When Ba2LaTaO6 (space group C2/m) (at 5 GPa) is calculated with DFT (PBEsol), the computed minimum direct band gap is 3.721 eV.
We ran DFT (r2SCAN) on NaMg2GaO4 (space group I-42m) and found that its computed minimum direct band gap is 3.850 eV.
We ran r2SCAN+D3(BJ)-ATM on Cs2Na2OIBr (space group I4mm) and found that its computed minimum direct band gap is 2.090 eV.
We ran hybrid DFT (HSE06) on aluminum tantalate (AlTaO4) (space group P2/c) (lattice parameters set to AlVO4 values) and found that its computed minimum direct band gap is 5.609 eV.
We ran DFT (r2SCAN) on Pb2CdSe2Te (space group P3m1) and found that its computed minimum direct band gap is 0.877 eV.
When Be3Zn3SeTe5 (space group P3m1) is calculated with r2SCAN+SOC, the computed minimum direct band gap is 1.191 eV.
When ordered CuIn0.5Ga0.5Te2 (space group I-42m) is calculated with r2SCANh, the computed minimum direct band gap is 0.803 eV. When CuIn0.5Ga0.5Te2 (alloy, I-42d) is measured, the band gap is 1.27 eV (film, optical absorption).
We ran hybrid DFT (HSE06) on Sn2HfO4 (space group P4_2/mbc) and found that its computed minimum direct band gap is 2.716 eV.
When ordered Al0.8Ga0.2Sb0.8As0.2 (space group Imm2) is calculated with mBJ, the computed minimum direct band gap is 1.292 eV.
We ran evGW0@r2SCAN on CsAgSnCl6 (space group P312) (sheared by +2.25% between the [11-20] and [1-100] axes) and found that its computed minimum direct band gap is 4.986 eV.
When H4SnNCl3 (space group R3) is calculated with r2SCAN+D3(BJ), the computed minimum direct band gap is 2.957 eV.
When RbLi2InBr5Cl (space group P1) (at 1 GPa) is calculated with DD-r2SCANH, the computed minimum direct band gap is 5.949 eV.